Simulation summary

Task: estimate the PBE result for CdZn5S3Se3 (space group Cm).
Answer: hole eff. mass (directional harmonic avg.) 0.336 m0

Task: estimate the PBE+U result for BaSnTi2O6 (space group Amm2).
Answer: hole eff. mass (directional harmonic avg.) 1.298 m0

Task: estimate the PBEsol result for Tl2MgZnH6 (space group Fm-3m) (+2.4% biaxial strain in the (110) plane, other dimensions held) (remark: doubtful).
Answer: hole eff. mass (directional harmonic avg.) 0.685 m0

Q: What does PBE give for Ge2SSe (space group P21/m)?
A: The hole eff. mass (directional harmonic avg.) is 0.474 m0.

Task: estimate the rev-vdW-DF2 result for Ca3SnI8 (space group P3m1) (ε_biax = +1% in the (0001) plane) (remark: doubtful).
Answer: hole eff. mass (directional harmonic avg.) 2.352 m0

Task: estimate the PBE result for Sc2In2AlN5 (space group C2/m) (+1.5% [010] uniaxial strain, lateral dimensions fixed) (remark: doubtful).
Answer: hole eff. mass (directional harmonic avg.) 0.750 m0

Q: What does PBEsol give for SrAgSBr (space group P4/nmm) (remark: doubtful)?
A: The hole eff. mass (directional harmonic avg.) is 1.190 m0.

Task: estimate the PBE result for Mg2GeZn2O5 (space group R3m).
Answer: hole eff. mass (directional harmonic avg.) 3.927 m0

Q: What does vdW-DF-cx give for Na2Zn2CSe (space group P4mm)?
A: The hole eff. mass (directional harmonic avg.) is 0.795 m0.

Task: estimate the PBE result for Ge2SeTe (space group R-3m) (remark: doubtful: the gap is so narrow that the bands may be inverted).
Answer: hole eff. mass (directional harmonic avg.) 0.039 m0

Task: estimate the PBE result for ZrSi3C4 (space group P3m1).
Answer: hole eff. mass (directional harmonic avg.) 2.132 m0

Task: estimate the r2SCAN result for a sheet of LiBiCl4.
Answer: hole eff. mass (directional harmonic avg.) 1.139 m0

Task: estimate the AM05 result for CdP2 (space group Pna21).
Answer: hole eff. mass (directional harmonic avg.) 0.545 m0

Task: estimate the PBEsol result for Zn2GeSiN4 (space group P21) (ε_biax = +1.5% in the (001) plane) (remark: doubtful).
Answer: hole eff. mass (directional harmonic avg.) 0.726 m0

Q: What does GFN1-xTB (tight binding) give for rhombohedral WS2 (-2.25% biaxial strain in (0001), no Poisson relaxation)?
A: The hole eff. mass (directional harmonic avg.) is 0.658 m0, the E_strain is 13.88 meV per atom and the ⟨σ_∥⟩ (tension positive) is -6.123 GPa.
Experimentally, WS2 (single-layer 2H, P63/mmc) has a hole mass of 0.45 m_e (monolayer, doped, 85 K, ARPES).

Q: What does LDA give for h-BN (space group P63/mmc) (+1.5% uniaxial strain along [1-100]) (remark: doubtful)?
A: The hole eff. mass (directional harmonic avg.) is 1.008 m0.

Q: What does PBE give for pyrophanite (MnTiO3) (space group R-3) (+2.25% shear deformation between [1-100] and [11-20]) (remark: doubtful)?
A: The hole eff. mass (directional harmonic avg.) is 3.715 m0.

Task: estimate the r2SCAN result for InGa2BN4 (space group P3m1) (pressure: 4 GPa).
Answer: hole eff. mass (directional harmonic avg.) 0.520 m0

Task: estimate the r2SCAN+D3(BJ) result for RbPb2I5 (space group I4/mcm).
Answer: hole eff. mass (directional harmonic avg.) 0.953 m0

Q: What does GLLB-SC give for AsB3O6 (space group C2) (+3% uniaxial strain along [001], other dimensions held)?
A: The hole eff. mass (directional harmonic avg.) is 3.880 m0.

Task: estimate the PBE result for Mo4SSe7 (space group P3m1).
Answer: hole eff. mass (directional harmonic avg.) 1.053 m0

Q: What does r2SCAN+D3(BJ) give for In4AlGaSe3S3 (space group Cm) (+2% biaxial strain in the (001) plane)?
A: The hole eff. mass (directional harmonic avg.) is 0.400 m0.

Q: What does PBE give for a two-dimensional structure of In3GaSe3S (under an in-plane biaxial strain of -2.4%) (remark: doubtful)?
A: The hole eff. mass (directional harmonic avg.) is 4.928 m0.

Q: What does GLLB-SC give for In5AlP6 (space group P-4m2) (at 6 GPa)?
A: The hole eff. mass (directional harmonic avg.) is 0.256 m0.